Computed values

Task: estimate the PBE result for Te substituting for P in Pd3P (Pnma) (1 in 8).
Answer: N(E) within ~0.4 eV of E_F 0.393 states/eV per atom

Q: What does PBE+D3(BJ) give for a 2D sheet of monoclinic antimony sulfide (C2/m, no. 12) (thickness of 2 layers)?
A: The cleaving energy is 0.32 J/m2.

Q: What does PBEsol give for the (311) facet of cubic calcium chloride (Fm-3m, no. 225) (10.0 Å slab)?
A: The E_surf is 0.26 J/m2.

Task: estimate the PBEsol result for a thin (0001)-oriented layer of Rh3Si2 (thickness of about 10 Å, with substitution of the outermost Rh by Ni).
Answer: average nearest-neighbour interatomic distance 2.347 Å, z_max − z_min of the atomic positions 7.593 Å and shortest interatomic distance between a substituted site and the remainder of the film 2.300 Å

Q: What does PBE give for a Cu_{Mn} center in Cu3Au-type MnPt3 (substituted fraction x = 1/8)?
A: The unit cell dimension a is 3.922 Å, the mean dopant–neighbour distance over the 12 closest atoms is 2.773 Å and the per-atom volume change ΔV/V_0 is -0.437 %.

Task: estimate the HSE06@PBE result for the (100) facet of orthorhombic ordered AlP0.6As0.4 (Imm2, no. 44) (7.9 Å slab).
Answer: calculated bandgap 2.06 eV

Task: estimate the r²SCAN+D4 result for a Cd_{Al} center in 2H-aluminum nitride (substituted fraction x = 1/36).
Answer: total spin magnetic moment of the cell 1 μ_B and largest atomic spin magnetic moment 0.166 μ_B

Q: What does PBE+D3(BJ) give for a 2D sheet of monoclinic VSnS4 (P2/m, no. 10) (thickness of 2 layers) (remark: doubtful: the cells may differ in a second way, such as a distortion that only some of them made, so their differences needn't come from the stated change)?
A: The net magnetic moment μ is 0.12 μ_B/atom.

Task: estimate the PET-OMat-S (machine-learned potential) result for the (11-20) surface of SnSiGe2 (R3m) (8.4 Å film, hydrogen-capped).
Answer: surface energy referenced to the bulk and molecular H2 0.154 J/m2

Task: estimate the PBE0@PBE result for the (11-20) facet of trigonal ordered Cd0.5Zn0.5S (P3m1, no. 156) (5.9 Å slab).
Answer: calculated bandgap 4.07 eV

Q: What does r2SCAN give for a Br_{Cl}× center (site 5 of 6) in monoclinic ordered RuCl1.5Br1.5 (Pm, no. 6) (32-site supercell, all Δμ = 0 relative to the elemental phases) (remark: doubtful: it includes the strain energy of another functional's geometry)?
A: The defect formation enthalpy ΔH_f is 0.29 eV.

Q: What does revPBE give for the (0001) facet of C40 niobium disilicide (6.6 Å slab) (remark: doubtful: it includes the strain energy of another functional's geometry)?
A: The E_surf is 2.11 J/m2.

Q: What does PBEsol give for the (010) facet of orthorhombic TiRuO4 (Cmmm, no. 65) (13.2 Å slab)?
A: The work function Φ is 5.67 eV.

Q: What does WC give for a (001) film of WNbSi4 (about 12 Å thick)?
A: The calculated bandgap is 0.00 eV.

Q: What does PBE give for rhombohedral Si2CGe (R3m, no. 160)?
A: The unit cell dimension a is 3.558 Å and the c-axis lattice parameter is 17.77 Å.

Q: What does PET-OMat-S (machine-learned potential) give for CaZnCr4S8 (F-43m)?
A: The Voigt–Reuss–Hill shear modulus is 19.42 GPa, the E_Hill is 53.69 GPa, the maximum zone-centre phonon frequency ω_max of the modelled cell is 388.4 cm^-1, the ΔE_mix vs. Fd-3m ZnCr2S4 and Fd-3m CaCr2S4 is 18.35 meV per atom, the VRH Poisson's ratio is 0.382 and the polycrystalline longitudinal elastic wave velocity v_l is 5.431 km s⁻¹.

Q: What does PBEsol give for the (11-20) surface of MoRu (P-6m2) (8.2 Å film)?
A: The work function Φ is 4.26 eV.

Q: What does PET-OMat-S (machine-learned potential) give for the (10-10) facet of rhombohedral TaAl (R-3m, no. 166) (5.9 Å slab)?
A: The E_surf is 1.76 J/m2.

Task: estimate the PBE result for a V_{Sc}× center (site 3 of 3) in trigonal Sc2AlN3 (P-3m1, no. 164) (48-atom simulation cell) (remark: doubtful: the moment doesn't fit the electron count, so bands are partly filled on this k-mesh).
Answer: total spin magnetic moment of the cell 1.787 μ_B and largest atomic spin magnetic moment 0.191 μ_B

Q: What does revPBE give for the (11-20) facet of rhombohedral ordered Hg0.5Zn0.5Se0.5Te0.5 (R3m, no. 160) (4.3 Å slab)?
A: The ionization potential (IP) is 5.31 eV.

Q: What does PBE give for the (11-20) surface of RhCo (P-6m2) (6.6 Å film)?
A: The E_surf is 2.26 J/m2.

Task: estimate the r2SCAN result for the (010) surface of ZrRuSi2 (Pmc21) (14.1 Å film).
Answer: calculated bandgap 0.00 eV

Q: What does LDA give for the (100) surface of ε-Cu3Sn (Pmmn) (6.4 Å film)?
A: The N(E) within ~0.2 eV of E_F is 0.352 states/eV per atom.

Q: What does r2SCAN give for hexagonal RhCu (P-6m2, no. 187)?
A: The N(E) within ~0.2 eV of E_F is 1.035 states/eV per atom and the average Fermi velocity is 3.682 10⁵ m/s.

Q: What does LDA give for monoclinic Ga2Al2N2AsP (P2, no. 3)?
A: The ΔE_mix vs. P2221 GaAlNAs and P2221 GaAlNP is 5.124 meV per atom.

Q: What does revPBE+D3(BJ) give for a Si_{i}× center in 6H-silicon carbide (48-atom host supercell, C-rich regime) (remark: doubtful: it includes the strain energy of another functional's geometry)?
A: The defect formation enthalpy ΔH_f is 9.19 eV.

Task: estimate the PET-MAD-S 1.6 (machine-learned potential) result for tetragonal NaAgSc2Te3Se (P4/mmm, no. 123).
Answer: mean atomic volume 25.7 Å³/atom

Task: estimate the PBEsol result for orthorhombic dicesium trisulfide (Cmc21, no. 36).
Answer: unit cell dimension a 7.564 Å, length of lattice vector b 10.98 Å and c-axis lattice parameter 7.935 Å
Experimentally, Cs2S3 (Cmc21) has a = 7.712, b = 10.939, c = 8.111 Å (diffraction, on the paper's own axes).

Q: What does MACE-MPA-0 (machine-learned potential) give for a V_{S}× center in trigonal Zn3SSeTe (P3m1, no. 156) (+0.75% biaxial epitaxial strain on (0001) (ordered-phase indexing), 24-atom simulation cell, elemental phases as reference)?
A: The defect formation enthalpy ΔH_f is 3.28 eV.

Q: What does PBE0@PBE give for the (010) surface of Ga3AlAs4 (Cm) (9.9 Å film)?
A: The calculated direct band gap is 2.884 eV.
Experimentally, Ga0.75Al0.25As (alloy, F-43m) has a band gap of 1.81 eV (film, 300 K, direct, reflectivity).

Q: What does PBEsol give for the (010) facet of monoclinic FeNiB2 (P21/m, no. 11) (10.6 Å slab) (remark: doubtful)?
A: The average nearest-neighbour interatomic distance is 1.923 Å, the extent of the slab's atomic coordinates along the surface normal is 8.960 Å and the shortest interatomic distance is 1.755 Å.

Q: What does LDA give for a Cl_{O} center (next to 2 Ge and 1 Si) in monoclinic ordered Sn0.25Ge0.5Si0.25O2 (C2/m, no. 12) (dopant: Cl, 12.5%) (remark: doubtful)?
A: The total spin magnetic moment of the cell is 0.000 μ_B and the largest atomic spin magnetic moment is 0.000 μ_B.